First-principles data

## K$_{3}$Bi$_{2}$(AsO$_{4}$)$_{3}$ (space group C2/c, no. 15)
r2SCAN results
shear modulus: 30 GPa
Young's modulus: 74 GPa

## Sr$_{6}$Pb$_{12}$(OH)$_{4}$S$_{15}$Br$_{2}$ (space group C2/m, no. 12)
vdW-DF3-opt2 results
volume: 24.2 Å³/atom

## behierite (TaBO$_{4}$)
r2SCAN results
hole self-trapping energy: 0.09 eV
depth of the self-trapped hole's level: 1.01 eV

## La2Si3 (space group Imm2)
r2SCAN results
net magnetic moment: 0.00 μB/atom

## YGa$_{2}$ (space group I4$_{1}$/amd, no. 141)
r2SCAN results
density: 6.06 g/cm³
energy above competing phases: 14 meV/atom
cohesive energy: 4.03 eV/atom
states at Fermi level: 0.43 per eV per atom

## NaZn$_{3}$GaSe$_{5}$ (space group P2$_{1}$2$_{1}$2$_{1}$, no. 19)
r2SCAN results
shear modulus: 26 GPa
Young's modulus: 66 GPa

## InAlO$_{3}$ (space group Pnma, no. 62), start: r²SCAN
GW (G0W0@r2SCAN) results
theoretical band gap: 4.74 eV

## Mg$_{3}$BN$_{3}$ (space group P6$_{3}$/mmc, no. 194)
r2SCAN results
density: 2.41 g/cm³
energy above competing phases: 16 meV/atom
cohesive energy: 4.71 eV/atom
experiment: density = 2.39 g/cm³ (hexagonal, Mg3BN3(I), low-pressure phase)

## HgIn$_{4}$Ge$_{4}$Si$_{5}$As$_{6}$ (space group Cc, no. 9)
DD-r2SCANH with spin-orbit coupling results
theoretical band gap: 0.83 eV

## TaIrSi (space group Pnma)
r2SCAN results
net magnetic moment: 0.00 μB/atom

## paraelectric LiNbO3 (space group R-3c)
r2SCAN+rVV10 results
volume: 10.5 Å³/atom
experiment: volume = 10.29 Å³/atom (diffraction)

## PtSbI (space group Pmmn), (001) surface
r2SCAN+D3 results
work function: 5.30 eV

## Tl$_{5}$Nb$_{4}$Se$_{8}$ (0001) (space group R3m, no. 160)
r2SCAN+rVV10 results
surface energy: 0.27 J/m2

## Mo$_{3}$Si$_{4}$ (space group I4/mmm, no. 139)
r2SCAN results
remark: −0.46 eV on another face
adsorption energy of O by r2SCAN: -0.99 eV

## NiMo$_{13}$S$_{26}$ (space group R3, no. 146)
HSE06+D3 results
volume: 16.6 Å³/atom

## ZrOs2Si2 (space group Pbca)
RPBE results
remark: −0.76 eV on another face
adsorption energy of H by RPBE: -0.40 eV

## Sr3Ni2In3 (space group C2/m)
r2SCAN results
volume: 27.2 Å³/atom

## Ni3Rh2O6 (space group C2/m)
r2SCAN+U results
density: 7.05 g/cm³
energy above competing phases: 121 meV/atom

## ZnAu2O4 (space group I41/amd)
the study of doping limits (r2SCAN, against HSE06's band edges) results
p-type doping limit above the valence-band top: 0.08 eV
n-type doping limit below the conduction-band bottom: 0.41 eV

## Y$_{5}$Ge$_{3}$ (space group P6$_{3}$/mcm, no. 193)
r2SCAN results
volume: 25.2 Å³/atom

## Ni$_{5}$CdB$_{4}$ (space group C2/m, no. 12)
r2SCAN results
formation energy: -0.21 eV/atom

## HfGeO$_{4}$ (space group C2, no. 5)
r2SCAN results
volume: 10.4 Å³/atom
experiment: HfGeO4 (I41/a): volume = 10.34 Å³/atom (diffraction)

## LaLuSe3 (space group P21/m)
r2SCAN+rVV10 results
formation energy: -2.24 eV/atom

## Li$_{4}$Pr$_{2}$BeSiO$_{8}$ (111) (space group P$\bar{4}$2m, no. 111)
r2SCAN results
surface energy: 1.09 J/m2

## Li2Ta5Ru3Ir3Al2Sn3 (space group Imm2), (100) surface
r2SCAN results
work function: 4.27 eV

## La2CuNbO6 (space group P21/c), (101) surface
r2SCAN results
surface energy: 0.78 J/m2

## AcSnGe (110) (space group I4$_{1}$md, no. 109)
r2SCAN results
work function: 3.51 eV

## CaScHfN$_{3}$ (space group P3$_{1}$12, no. 151)
HSE06 results
theoretical least direct gap: 2.19 eV
theoretical band gap with spin-orbit coupling: 1.37 eV

## RbInO2 (space group R-3m), element: In
r2SCAN, with a core hole results
mean In 3d5/2 binding energy with a core hole: 442.40 eV
range of the In 3d5/2 binding energies over the sites: 0.00 eV

## Nowotny–Juza LiZnN
r2SCAN results
formation energy: -0.39 eV/atom
experiment: formation enthalpy = -137 kJ/mol (powder, high-temperature oxide melt drop solution calorimetry)

## Sn$_{2}$(AsO$_{4}$)(PO$_{4}$)(OH)$_{2}$·2H$_{2}$O (space group P$\bar{1}$, no. 2)
r2SCAN results
theoretical band gap: 3.86 eV

## K$_{6}$Ba$_{6}$In$_{5}$AlP$_{12}$ (space group P2/c, no. 13)
r2SCAN+rVV10 results
shear modulus: 14 GPa
Young's modulus: 36 GPa